Computed values

formula, symmetry, measured, functional, remark, result
tetragonal HgAg2GeSe4, I-42m, -, DFT-HSE06, -, calculated minimum direct energy gap 0.51 eV
tetragonal In2ZnGeN4, I-42m, -, DFT-HSE06, -, calculated minimum direct energy gap 1.54 eV; calculated band gap in the presence of spin-orbit coupling 1.53 eV
Pr2OS2, P21/c, -, DFT-HSE06, 4f levels left out, calculated minimum direct energy gap 3.36 eV
trigonal HfZnN2, P3m1, -, DFT-HSE06, -, calculated minimum direct energy gap 3.69 eV; calculated band gap in the presence of spin-orbit coupling 3.31 eV; density 9.33 g/cm3; formation energy with respect to competing phases -45 meV per atom
orthorhombic WY3O7, C222_1, -, DFT-HSE06, -, calculated minimum direct energy gap 1.38 eV
Li3OCl, Pm-3m, -, DFT-HSE06, -, calculated minimum direct energy gap 6.43 eV
zinc-blende gallium monoarsenide, -, "band gap 1.4 eV (zincblende), band gap 1.43 eV (bulk)", DFT-HSE06, -, calculated minimum direct energy gap 1.36 eV; calculated band gap in the presence of spin-orbit coupling 1.24 eV
monoclinic CrAsS3, C2/m, -, DFT-HSE06, -, calculated minimum direct energy gap 1.12 eV
monoclinic Cs2GeSe3, C2/m, -, DFT-HSE06, -, calculated minimum direct energy gap 2.78 eV
monoclinic ordered Mg0.25Zn0.75O, Cm, "Mg0.25Zn0.75O (alloy, P63mc): band gap 3.83 eV (film, optical absorption)", r²SCANh, -, calculated minimum direct energy gap 2.74 eV; density 5.03 g/cm3; formation energy with respect to competing phases 26 meV per atom
SnS2, Fd-3m, "SnS2 (CdI2 type (C6), P-3m1): smallest direct gap 2.88 eV (direct transition, optical absorption)", DFT-r2SCAN, -, calculated minimum direct energy gap 1.61 eV
Y4NiMn3O12, P-1, -, DFT-HSE06, -, calculated minimum direct energy gap 1.64 eV
BaBiO2(NO3), Cm, -, r²SCANh, -, calculated minimum direct energy gap 3.41 eV; density 5.53 g/cm3; formation energy with respect to competing phases -19 meV per atom
monoclinic RuScCa2O6, P2_1/c, -, DFT-HSE06, -, calculated minimum direct energy gap 2.47 eV; calculated band gap in the presence of spin-orbit coupling 2.24 eV
monoclinic SnHgAg2TeS3, Cm, -, HSEsol, -, calculated minimum direct energy gap 0.61 eV; density 6.12 g/cm3; formation energy with respect to competing phases 29 meV per atom
hafnon (hafnium(IV) silicate), -, HfSiO4 (amorphous): band gap 6.0 eV, DFT-HSE06, -, calculated minimum direct energy gap 7.71 eV; calculated band gap in the presence of spin-orbit coupling 7.31 eV
tetragonal SnCdNa2S4, I-4, -, DFT-HSE06, -, calculated minimum direct energy gap 3.01 eV; calculated band gap in the presence of spin-orbit coupling 3.01 eV
orthorhombic ordered Mg2.5Zn0.5N2, Pmmn, -, DFT-HSE06, -, calculated minimum direct energy gap 2.14 eV; density 3.33 g/cm3; formation energy with respect to competing phases 101 meV per atom
triclinic Ga2Si2O7, P-1, -, DFT-HSE06, -, calculated minimum direct energy gap 6.01 eV; calculated band gap in the presence of spin-orbit coupling 5.75 eV; density 4.19 g/cm3; formation energy with respect to competing phases 40 meV per atom
YInO3, I212121, -, DFT-HSE06, -, calculated minimum direct energy gap 3.73 eV; density 5.99 g/cm3; formation energy with respect to competing phases 35 meV per atom
CdGa4Sb4S, Cm, -, DFT-HSE06, -, calculated minimum direct energy gap 0.91 eV
Sc2Mo3O12, Pbcn, -, DFT-HSE06, -, calculated minimum direct energy gap 5.30 eV; density 3.03 g/cm3; formation energy with respect to competing phases -120 meV per atom
orthorhombic zinc silicon nitride (ZnSiN2), Pmc2_1, -, DFT-r2SCAN, -, calculated minimum direct energy gap 3.25 eV
orthorhombic aluminum fluoride oxide (AlOF), Pnma, -, DFT-HSE06, -, calculated minimum direct energy gap 7.30 eV